PBE gives a (11-20)-oriented surface of titanium molybdenum carbide (TiMoC) (P3m1, No. 156) (4.5 Å thick layer) a density of states within about 0.2 eV of the Fermi energy of 0.816 states/eV per atom.
vdW-DF-cx predicts that the (001) surface of CoPtNi (P2/m) (6.4 Å film) has a density of states within about 0.2 eV of the Fermi energy of 1.338 states/eV per atom, an electron spin polarization in an energy window around E<sub>F</sub> of -74.57 % and a max. atomic spin moment m<sub>s</sub> of 1.910 Bohr magnetons.
LDA predicts that a (110)-oriented surface of Ti-Au compound TiAu<sub>4</sub> (I4/m, No. 87) (13.7 Å thick layer) has a density of states within about 0.2 eV of the Fermi energy of 0.555 states/eV per atom.
PBEsol predicts that a (100)-oriented surface of gadolinium nickel silicide (GdNiSi) (P4/nmm, No. 129) (10.1 Å thick layer) has a density of states within about 0.2 eV of the Fermi energy of 0.928 states/eV per atom, an electron spin polarization in an energy window around E<sub>F</sub> of 3.35 % and a max. atomic spin moment m<sub>s</sub> of 6.874 Bohr magnetons.
r²SCAN+D4 predicts that a (311)-oriented surface of face-centered cubic gold (8.6 Å thick layer) has a density of states within about 0.2 eV of the Fermi energy of 0.302 states/eV per atom.
WC predicts that a film with its surfaces parallel to the (110) planes of columbium carbide (slab thickness of about 13 Å) has a density of states within about 0.2 eV of the Fermi energy of 0.443 states/eV per atom.
LDA gives an atomically thin sheet of VCrP<sub>2</sub>Se<sub>8</sub> (C2, No. 5) (1 ML) a density of states within about 0.2 eV of the Fermi energy of 0.511 states/eV per atom, an electron spin polarization in an energy window around E<sub>F</sub> of 77.04 % and a max. atomic spin moment m<sub>s</sub> of 2.796 Bohr magnetons.
Experiment gives Ni (Fm-3m) an ordered moment of 0.62 μB (for Ni, neutron scattering). LDA gives nickel (Fm-3m, No. 225) a density of states within about 0.2 eV of the Fermi energy of 1.591 states/eV per atom, a mean Fermi velocity ⟨v<sub>F</sub>⟩ of 2.986 10⁵ m/s, an electron spin polarization in an energy window around E<sub>F</sub> of -79.55 % and a max. atomic spin moment m<sub>s</sub> of 0.633 Bohr magnetons.
PBE predicts that a film with its surfaces parallel to the (110) planes of Pb-Bi compound PbBi (slab thickness ca. 12 Å, Miller indices {100} in the underlying cubic lattice, Ga substitution at the outermost Pb positions) (remark: doubtful) has a density of states within about 0.2 eV of the Fermi energy of 0.447 states/eV per atom.
revPBE gives a (100)-oriented surface of dinickel silicide (Pnma, No. 62) (7.4 Å thick layer) a density of states within about 0.2 eV of the Fermi energy of 0.653 states/eV per atom.
PBE+D3(BJ) predicts that an atomically thin sheet of SbNbS<sub>4</sub> (P2/m, No. 10) (3-layer slab) has a density of states within about 0.2 eV of the Fermi energy of 0.176 states/eV per atom.
optB88-vdW gives a (110) film of NiPd (about 8 Å thick ({100} on the underlying cubic axes), with Au for the outermost Ni) a density of states within about 0.2 eV of the Fermi energy of 1.340 states/eV per atom, an electron spin polarization in an energy window around E<sub>F</sub> of -54.92 % and a max. atomic spin moment m<sub>s</sub> of 0.740 Bohr magnetons.